Compound; Symmetry; System; Functional; Result; measured
AlB2-type yttrium diboride; -; -; r²SCAN, from the optical spectrum; plasma energy of the free electrons 5.21 eV; -
La2CdO4; Fd-3m, no. 227; -; hybrid DFT (HSE06); calculated band gap 3.4 eV; -
Tb3Ni4Si4; Immm; -; linear response in r²SCAN; electron-phonon coupling λ 0.57; -
(1 0 1)-oriented Fe2Pt5 surface; C2/c, no. 15; -; DFT (r2SCAN); work function 4.8 eV; -
InSbS3; P2_1/m, no. 11; -; phonons at Γ and the response to a field (r²SCAN+rVV10); "static permittivity, as AMSET was given it 65.6; polar phonon's effective energy 29 meV"; -
ZnInAlO4; Cmcm, no. 63; -; DFT (r2SCAN); formation energy -2.3 eV per atom; -
Mn2CoGe; Imm2; -; DFT (r2SCAN); "density 7.63 g/cm³; energy above competing phases 92 meV/atom; cohesive energy 3.89 eV/atom; states at Fermi level 0.56 per eV per atom"; -
Gd2Ni2O5; Ima2; -; r²SCAN+U; volume 12 Å³ per atom; -
MgMnSiO4; Imma; -; DFT (r2SCAN); bulk modulus 169 GPa; -
CuMgInTe3; Cm, no. 8; -; DD-r²SCANH with spin-orbit coupling; calculated band gap 1.3 eV; -
CuGa3P2Se2; P-4m2, no. 115; -; DFT (r2SCAN); lattice thermal conductivity in its best direction at 300 K by the Boltzmann equation in r2SCAN 12.51 W/(m K); -
chalcopyrite GaAs0.5P0.5; -; -; DFT (r2SCAN); volume 21 Å³ per atom; -
BaLaCuTe3; Pnma, no. 62; -; r²SCAN+rVV10; "density 5.98 g/cm³; energy above competing phases -3 meV/atom; cohesive energy 4.52 eV/atom"; -
Mg2PdAg; P4/mmm; -; DFT (r2SCAN); calculated band gap 0.0 eV; -
(1 2 1)-oriented kesterite Ag2ZnGeS4 surface; I-4, no. 82; -; DFT (r2SCAN); surface energy 0.5 J/m²; -
MnV(P2O7)2; P1; -; r²SCAN+U; "free path beyond which half of the heat is carried at 300 K by the Boltzmann equation in r2SCAN+U 14.7 nm; share of the heat-carrying phonons' scattering that is by four-phonon collisions at 300 K by the Boltzmann equation in r2SCAN+U 21.4 %"; -
CaW2O6; Pnma, no. 62; no spin; r²SCANh; volume 12 Å³ per atom; -
(1 2 1)-oriented Ba2Bi3 surface; Immm, no. 71; -; r²SCAN+rVV10; surface energy 0.5 J/m²; -
ZnInGaO4 (IGZO); R3m, no. 160; (10-14) facet; DFT (r2SCAN); surface energy 1.3 J/m²; -
Rb2PbO3; Pnma, no. 62; -; DFT (r2SCAN); bulk modulus 44 GPa; -
Li7TaO6; R3, no. 146; -; DFT (r2SCAN); lattice thermal conductivity in its best direction at 300 K by the Boltzmann equation in r2SCAN 4.68 W/(m K); -
InSbS2; R-3m; (01-12) surface; r²SCAN+rVV10; work function 4.5 eV; -
double perovskite Ca2InTaO6; -; -; hybrid DFT (HSE06); calculated band gap 5.7 eV; -
Al2SbSe4; P4/nnc, no. 126; -; HSE06+D3; formation energy -0.8 eV per atom; -
Ruddlesden-Popper dibarium stannate; -; -; DFT (r2SCAN); bulk modulus 109 GPa; -
(1 1 2)-oriented Ni6GaSi surface; P4/mmm, no. 123; -; DFT (r2SCAN); work function 4.9 eV; -
ordered TiSb0.5P0.5; P6_3/mmc, no. 194; -; DFT (r2SCAN); "width of the hyperbolic range of photon energy 0.00 eV; chroma C* 7; lightness L* 72; redness a* 4; yellowness b* -6; least plasma energy over polarisations 2.31 eV"; -
PbSc4Te3; I4/mmm, no. 139; -; the Boltzmann equation for a metal (on r²SCAN's electron-phonon coupling, with PBEsol's spin-orbit correction); "mean free path of electrons at 300 K in r2SCAN, with any correction for spin-orbit coupling 5.2 nm; phonon-limited resistivity at 300 K in r2SCAN, with any correction for spin-orbit coupling 37.05 μΩ cm; resistivity at 300 K of a square wire 8 nm wide in r2SCAN, with any correction for spin-orbit coupling 49.4 μΩ cm; Drude lifetime of the electrons at 300 K in r2SCAN, with any correction for spin-orbit coupling 9.3 fs; ratio of the highest to the lowest resistivity by direction 1.07; phonon-limited resistivity at 300 K along the best direction 35.43 μΩ cm"; -
1T-manganese(IV) oxide; P-3m1, no. 164; -; HSE06+D3; "highest vibration at Γ, without the longitudinal shift, in HSE06 645 cm⁻¹; share of the strongest infrared line in the strength of all, in HSE06 98 %; strength of the strongest infrared line in HSE06 3418 km/mol per formula unit; strength per volume of all the infrared lines in HSE06 110.61 km/mol per Å³; frequency of the strongest infrared line in HSE06 463 cm⁻¹"; MnO2 (lambda, delithiated spinel, Fd-3m): highest zone-centre phonon = 640 cm⁻¹ (powder, ex situ Raman mapping)
Sb10Se3; R-3m, no. 166; -; DFT (r2SCAN); mean absorption of a small sphere in water from 400 to 700 nm 8.1 μm² per μm³; -
BaRhPb; C2/m, no. 12; -; r²SCAN+rVV10; magnetic moment 0.0 μB per atom; -
CdGa4As4S; R3m; -; hybrid DFT (HSE06); "calculated least direct gap 1.18 eV; calculated band gap with spin-orbit coupling 1.07 eV; density 5.13 g/cm³; energy above competing phases 9 meV/atom"; -